DFT results

MACE-MPA-0 (machine-learned potential) run on RbCs3ClI3 (R-3m, no. 166) finished: Voigt–Reuss–Hill shear modulus = 6.10 GPa, Hill-averaged Young's modulus = 15.49 GPa, C11 = 19.14 GPa, C12 = 6.69 GPa, C13 = 8.36 GPa, C33 = 16.09 GPa
PET-OMAD-S (machine-learned potential) run on Mg4SSe2Te (Amm2, no. 38) finished: Voigt–Reuss–Hill shear modulus = 11.81 GPa, Hill-averaged Young's modulus = 32.49 GPa, Voigt-Reuss-Hill Poisson ratio ν_VRH = 0.376, longitudinal sound speed in the polycrystalline material = 4.301 km/s, vt (polycrystal) = 1.919 km/s, ΘD (elastic) = 215.2 K
DFT-LDA run on SnZrCa2O6 (P4/mmm, no. 123) finished: Voigt–Reuss–Hill shear modulus = 89.84 GPa, Hill-averaged Young's modulus = 230.5 GPa, C11 = 293.1 GPa, C12 = 160.2 GPa, C13 = 82.27 GPa
MACE-MPA-0 (machine-learned potential) run on Nb4Al3C6 (P63/mmc) finished: Voigt–Reuss–Hill shear modulus = 128.2 GPa, Hill-averaged Young's modulus = 329.8 GPa, C11 = 454.6 GPa, C12 = 202.8 GPa, C13 = 173.1 GPa, C33 = 340.2 GPa
PET-OMAD-S (machine-learned potential) run on La3SiI5 (P-1) finished: Voigt–Reuss–Hill shear modulus = 5.19 GPa, Hill-averaged Young's modulus = 13.55 GPa, Voigt-Reuss-Hill Poisson ratio ν_VRH = 0.305, longitudinal sound speed in the polycrystalline material = 1.905 km/s, vt (polycrystal) = 1.010 km/s, ΘD (elastic) = 99.00 K
PET-MAD-S 1.6 (machine-learned potential) run on FeSi-type RuSi (P213) finished: Voigt–Reuss–Hill shear modulus = 69.86 GPa, Hill-averaged Young's modulus = 183.3 GPa, C11 = 219.5 GPa, C12 = 133.4 GPa, C44 = 96.65 GPa, Voigt-Reuss-Hill Poisson ratio ν_VRH = 0.312
DFT (PBEsol) run on InYN2 (P4/mmm, no. 123) finished: Voigt–Reuss–Hill shear modulus = 105.4 GPa, Hill-averaged Young's modulus = 260.5 GPa, C11 = 316.5 GPa, C12 = 77.62 GPa, C13 = 98.58 GPa, C33 = 296.9 GPa
PET-OMAD-S (machine-learned potential) run on zinc-blende GaAs (F-43m) finished: Voigt–Reuss–Hill shear modulus = 37.59 GPa, Hill-averaged Young's modulus = 94.24 GPa, C11 = 97.18 GPa, C12 = 46.98 GPa, C44 = 49.28 GPa [lab value: shear modulus = 46.6 GPa, Young's modulus = 123 GPa, C11 = 122.1 GPa (zincblende), C12 = 56.6 GPa (298 K), C44 = 59.44 GPa (β-ZnS type, single crystal, 298 K)]
SevenNet-0 (machine-learned potential) run on Ni3PdIn2 (I4mm) finished: Voigt–Reuss–Hill shear modulus = 15.84 GPa, Hill-averaged Young's modulus = 45.40 GPa, C11 = 134.3 GPa, C12 = 92.93 GPa, C13 = 102.0 GPa, C33 = 159.8 GPa
DFT-LDA run on tungstenite (WS2) (P63/mmc, no. 194) finished: Voigt–Reuss–Hill shear modulus = 51.24 GPa, Hill-averaged Young's modulus = 122.7 GPa, relative energy vs. the R3m polymorph = -0.73 meV per atom, Voigt-Reuss-Hill Poisson ratio ν_VRH = 0.197 [lab value: WS2 (P63/mmc): Young's modulus = 302.4 GPa (monolayer)]
MACE-MPA-0 (machine-learned potential) run on Co2P (Fm-3m) finished: Voigt–Reuss–Hill shear modulus = 100.6 GPa, Hill-averaged Young's modulus = 259.8 GPa, C11 = 382.7 GPa, C12 = 120.1 GPa, C44 = 84.08 GPa, Voigt-Reuss-Hill Poisson ratio ν_VRH = 0.291
PET-OMat-S (machine-learned potential) run on Sn2NiCu5 (Amm2, no. 38) finished: Voigt–Reuss–Hill shear modulus = 42.06 GPa, Hill-averaged Young's modulus = 112.3 GPa